Calculated properties

Task: estimate the r2SCAN+rVV10 result for Si substituting for Ga (site 2 of 5) in Ga5AlAs4Sb2 (Pmm2) (1 in 10).
Answer: calculated largest gap near E_F 0.417 eV and calculated gap between the highest occupied and lowest unoccupied levels 0.000 eV

Task: estimate the HSE06 result for F2 Ni1 S6 (C2/m) (remark: not the ground state).
Answer: calculated largest gap near E_F 2.320 eV, calculated gap between the highest occupied and lowest unoccupied levels 2.320 eV and maximum site-projected spin moment 1.720 Bohr magnetons

In the lab, Sn3O4 (P21/c) shows a band gap of 2.46 eV (powder, nanostructure, UV-vis diffuse reflectance).
Q: What does optB88-vdW give for Se substituting for Sn (6-fold site) in Sn3O4 (P21/c) (1 in 12)?
A: The calculated largest gap near E_F is 1.402 eV and the calculated gap between the highest occupied and lowest unoccupied levels is 1.402 eV.

Task: estimate the HISS result for Ag substituting for Zn (site 2 of 2) in Mg4Zn3O7 (I4/mmm) (6.67% Ag) (remark: doubtful).
Answer: calculated largest gap near E_F 2.474 eV

Q: What does HSE06 give for S substituting for Cl in Rb2GeCl4Br2 (I4/mmm) (1 in 16)?
A: The calculated largest gap near E_F is 2.215 eV and the calculated gap between the highest occupied and lowest unoccupied levels is 0.000 eV.

Task: estimate the HSE06 result for a neutral Te vacancy (site 2 of 5) in CdHg3ZnTe5 (Cm) (30-atom cell).
Answer: calculated largest gap near E_F 0.725 eV and calculated gap between the highest occupied and lowest unoccupied levels 0.725 eV

Q: What does HSE06 give for Cd replacing Zn in ilmenite-type zinc metagermanate (1 in 8)?
A: The calculated largest gap near E_F is 4.183 eV and the calculated gap between the highest occupied and lowest unoccupied levels is 4.183 eV.

Task: estimate the GW (G0W0 from r2SCAN) result for Te replacing Se (next to 3 Cd and 1 Ga) in Ag1 Cd2 Ga1 S2 Se2 (Cm) (1 in 8).
Answer: calculated largest gap near E_F 0.714 eV and calculated gap between the highest occupied and lowest unoccupied levels 0.714 eV

Q: What does HSE06 give for Bi replacing Se (site 1 of 5) in ordered GeS0.125Se0.875 (Cm) (1 in 14)?
A: The calculated largest gap near E_F is 0.868 eV and the calculated gap between the highest occupied and lowest unoccupied levels is 0.000 eV.

Task: estimate the LDA result for Ge substituting for B (site 1 of 2) in GaB4P5 (Imm2) (1 in 12).
Answer: calculated largest gap near E_F 0.215 eV and calculated gap between the highest occupied and lowest unoccupied levels 0.000 eV

Q: What does DD-r2SCANH give for vanadium replacing Cr (site 1 of 2) in Ag1 Bi1 Cr2 O8 (I-4) (1 in 8) (remark: doubtful: the run may have ended in a false, metastable or unconverged electronic or spin state)?
A: The calculated largest gap near E_F is 2.105 eV, the calculated gap between the highest occupied and lowest unoccupied levels is 0.000 eV and the maximum site-projected spin moment is 0.222 Bohr magnetons.

Task: estimate the HSEsol result for Cd2Hg3ZnSe6 (P3m1).
Answer: calculated largest gap near E_F 0.449 eV and calculated gap between the highest occupied and lowest unoccupied levels 0.449 eV